Mg2SnSiN4 (I-4) by DFT-PBE -> calculated Eg^dir 2.325 eV
AgAu (P4/mmm) by PET-OMat-S (machine-learned potential) -> bulk modulus 109 GPa
2H β-gallium selenide, freestanding sheet, N = 2 layers by DFT (LDA) -> calculated electronic band gap 1.56 eV [observed: GaSe (P63/mmc): band gap = 3.0 eV (film, doped, 2 layers, 77 K, scanning tunnelling spectroscopy)]
Ga2AlAsSb2, (010) film, about 9 Å thick ({100} on the underlying tetragonal axes), with N for the outermost As by TPSS -> WF 4.55 eV
ordered Hf0.5Ti0.5Si2(110) surface (F222), t_film = 8.5 Å by DFT-PBEsol -> mean NN distance 2.530 Å, separation of the film's two opposite outermost atomic planes 7.562 Å, minimum interatomic distance 2.463 Å
Al5PAs3Sb(11-20) surface (R3m), t_film = 6.1 Å by DFT (LDA) -> VBM depth below vacuum 5.17 eV
alpha-lithium aluminate(11-20) surface, t_film = 8.4 Å by PET-OMat-S (machine-learned potential) -> γ_surf 1.97 J/m²
ordered Sc0.8In0.2N(100) surface (C2/m), t_film = 18.4 Å by DFT-PBEsol -> calculated electronic band gap 0.00 eV